First-principles data

Cu2 Sc1 Ti1 [No. 123] | DFT (PBEsol) | density 5.970 g/cm³ | mean distance to the nearest neighbour 2.661 Å | lattice constant a 3.119 Å | lattice constant c 6.289 Å | mean distance from the Cu site to its 13 nearest neighbours 2.843 Å
Ta4CrW3N4 [I4mm], +1.5% biaxial strain in the (001) plane | DFT (PBEsol) | volume 12.2 Å³ per atom
Co1 Hf1 Mn1 Sn1 [No. 216] | DFT (PBEsol) | bulk modulus 189 GPa
Hf1 Pt1 S2 Se2 [No. 8], same cell size and shape as HfSnS₂Se₂ | HSE12s | calculated band gap 1.06 eV
Ga1 Mn2 Nb1 [No. 225] | DFT (PBEsol) | formation energy -0.21 eV per atom
ordered NbReS₃.₅Te₀.₅ [No. 6] | r²SCAN+D3(BJ) | lattice constant a 5.587 Å | lattice constant b 3.236 Å | lattice constant c 12.77 Å | density 6.547 g/cm³ | mean distance to the nearest neighbour 2.425 Å | β of the conventional cell 90.16 °
Ca1 Cd1 La1 [No. 107] | HSE06 hybrid DFT | calculated band gap 0.00 eV
Fe3 Y1 [No. 166] | r2SCAN meta-GGA | density of states within about 0.4 eV of the Fermi level 0.868 states/eV per atom | spin polarisation near the Fermi level -64.88 % | largest spin moment on one atom 2.635 μB; vs lab value: ordered moment = 1.77 μB (polycrystal, for Fe, 2 K, mean over Fe sites)
Ni5 Te8 [No. 12] | PET-OMat-S (machine-learned potential) | shear modulus (Hill average) 30.16 GPa | Young's modulus (Hill average) 78.21 GPa | Poisson's ratio (Hill average) 0.297 | longitudinal speed of sound in a polycrystal 3.656 km/s | transverse speed of sound in a polycrystal 1.966 km/s | elastic Debye temperature 235.0 K
Al1 Nb1 O6 Sr2 [No. 123], P4/mmm site ordering, fraction of unlike pairs = 67% | DFT (PBEsol) | energy relative to the P4/mmm order with 33% unlike pairs -13.32 meV/atom
Nb1 O4 Sc1 [No. 115], same cell size and shape as YNbO₄ | PBEsol+DMFT | largest lasting moment of a d shell in the paramagnet 0.000 μB | largest instantaneous moment of a d shell 1.344 μB
Fe6 Ni1 Pd5 [No. 71] | EAM (force field) | shear modulus (Hill average) 49.52 GPa | Young's modulus (Hill average) 135.0 GPa | Poisson's ratio (Hill average) 0.363 | longitudinal speed of sound in a polycrystal 4.853 km/s | transverse speed of sound in a polycrystal 2.249 km/s | elastic Debye temperature 320.1 K
cubic NaTaO3 [Pm-3m] | HSE06@PBE | calculated band gap 4.09 eV; vs lab value: NaTaO3 (perovskite, Pnma): band gap = 4.0 eV (powder, solid-state synthesis at 850 °C)
Ag1 Al1 Cu1 Mn1 [No. 216], ε_biax = +2% in the (001) plane | DFT (PBEsol) | volume 14.1 Å³ per atom
Ba2 O8 Sr1 Ta2 [No. 166] | DFT (PBEsol) (remark: doubtful) | hole mass (harmonic mean over directions) 2.660 m_e
H2 S1 Sr2 [No. 139] | DFT (PBEsol) | formation energy -1.16 eV per atom